| Compound | Symmetry | Case | Functional | Remark | Result | expt. |
|---|---|---|---|---|---|---|
| inverse spinel cobalt gallate | No. 74 | - | HSEsol | of the electrons alone, at long wavelengths | index of refraction (n) 1.98; birefringence 0.0211 | CoGa2O4 (spinel, Fd-3m): refractive index = 2.212 (single crystal, at 300 nm, ellipsometry) |
| fluorite-type lanthanum dihydride | No. 225 | - | DFT-LDA | - | lattice parameter along the a axis 5.557 Å | a = 5.663 Å (fluorite) |
| Fe2As | P4/nmm | - | HSE06+D3 | - | atomic volume 14 Å^3/atom | volume = 13.10 Å³/atom (diffraction) |
| BGSe (BaGa4Se7) | No. 7 | - | r2SCAN+D4 | - | atomic volume 26 Å^3/atom | volume = 26.01 Å³/atom (93 K, diffraction) |
| D022 VPt3 | No. 139 | - | PBE+D3 | - | atomic volume 14 Å^3/atom | volume = 14.36 Å³/atom (diffraction) |
| beta-gallium oxide | No. 12 | - | HSE06+D3 | of the electrons alone, at long wavelengths | index of refraction (n) 1.89; birefringence 0.0356 | refractive index = 1.93 |
| rock salt rubidium chloride | No. 225 | geometry optimized at the r²SCAN+rVV10 level | r2SCAN with spin-orbit coupling | - | calculated smallest direct gap 5.61 eV | band gap = 8.3 eV |
| Bi3(TeO6)(BO3) | No. 173 | with r2SCAN cell and atomic positions | r2SCANh | - | calculated band-gap energy 4.0 eV | - |
| Sr2Si5N8 | No. 31 | - | rVV10 | - | formation energy per atom -1.2 eV/atom | - |
| tetragonal tungsten disilicide | No. 139 | - | PET-OMat (a learned potential that was trained on PBE), at its own relaxed structure and not DFT's | - | atomic volume 14 Å^3/atom | volume = 13.48 Å³/atom (diffraction) |
| rock salt tin telluride | No. 225 | - | rVV10 | negative for an imaginary frequency, so the structure is unstable in this method | TO phonon wavenumber at the Brillouin zone centre -53.3 cm⁻¹ | zone-centre TO phonon = 3.2 meV, or 25.8 cm⁻¹ (rock salt, 4 K) |
| FeTe2O5Br | No. 14 | - | r2SCAN meta-GGA | - | atomisation energy per atom 3.90 eV/atom | - |